Calculated properties

According to DSH, Pb2HgO2Cl2 (C2/m, No. 12) ((010) in-plane biaxial strain of +1.2%) has a theoretical minimum direct energy gap of 4.117 eV and a median of the energy distribution of optical transitions of 8.056 eV.

According to GGA-PBEsol, Mg2Y3Sn (P-3m1, No. 164) has a lowest zone-centre optic mode frequency (negative when imaginary) of 76.65 cm-1.

At the GGA-PBEsol level, Ti5Si3 (P6_3/mcm, No. 193) shows a volume per atom of 15.0 A^3/atom. In experiments on it, the volume is 15.57 Å³/atom (diffraction).

According to r²SCAN, Bi3As5Te6 (Pm) (+2% biaxial strain in the (001) plane) has a volume per atom of 30.8 A^3/atom.

At the PET-OMat-S (machine-learned potential) level, Y7LuC3N (R3m, No. 160) (at 4.5 GPa) shows a volume per atom of 20.7 A^3/atom.

At the mBEEF level, Mg2Be2ZnTe5 (R3m, No. 160) shows a near-Fermi-level density of states (DOS, window half-width ≈ 0.2 eV) of 0.230 states/eV per atom.

According to PET-MAD-S 1.6 (machine-learned potential), Ta3In2Te6 (R32, No. 155) has a lowest zone-centre optic mode frequency (negative when imaginary) of 31.39 cm-1.

At the GGA-PBEsol level, AlCo (Pnma, No. 62) shows a near-Fermi-level density of states (DOS, window half-width ≈ 0.2 eV) of 0.896 states/eV per atom, a VRH shear modulus G of 49.12 GPa, a polycrystalline Young's modulus (Hill) of 134.8 GPa, an isotropic Poisson ratio (VRH) of 0.373, a longitudinal wave velocity of the polycrystalline aggregate of 6.296 km s⁻¹ and a transverse acoustic velocity vT in polycrystalline form of 2.836 km s⁻¹. Measurements on AlCo (B2, Pm-3m) find a Young's modulus of 294 GPa.

According to PET-OMat-S (machine-learned potential), CdAl4P4Se (R3m, No. 160) (remark: without LO-TO splitting) has a highest-frequency Γ mode without LO–TO splitting of 444 cm-1.

At the r²SCAN level, ZrNi2Sb (Fm-3m) shows a theoretical band gap of 0.00 eV.

At the LDA level, MgCd2Cu2O5 (Cm, No. 8) (remark: not the ground state) shows a near-Fermi-level density of states (DOS, window half-width ≈ 0.2 eV) of 0.502 states/eV per atom, a near-EF spin polarization of -22.57 % and a max. atomic spin moment ms of 0.331 Bohr magnetons.

At the GGA-PBEsol level, ScBiTe (P4/nmm) (remark: without LO-TO splitting) shows a highest-frequency Γ mode without LO–TO splitting of 204 cm-1.

According to r²SCAN, CsPH (P1, No. 1) has a transverse acoustic velocity vT in polycrystalline form of 1.040 km s⁻¹ and a Debye temperature derived from elastic moduli of 109.1 K.

According to LDA, PdCoNiAuIn6 (Pm, No. 6) ((001) in-plane biaxial strain of -1.5%) has a theoretical band gap of 0.00 eV.

According to r²SCAN, GaBSb2 (P-4m2, No. 115) has an incompressibility of 73 GPa.

At the GGA-PBEsol level, wurtzite CdTe shows a volumetric mass density of 5.821 g/cm^3, a mean distance to the closest neighbouring atom of 2.811 Å, a unit-cell parameter a of 4.585 Å, a c of 7.521 Å and a ⟨d⟩ from the Cd site to its 4 NNs of 2.812 Å. In the lab, CdTe (P63mc) shows a density of 5.9 g/cm³ (wurtzite, 300 K) and a = 4.57, c = 7.47 Å.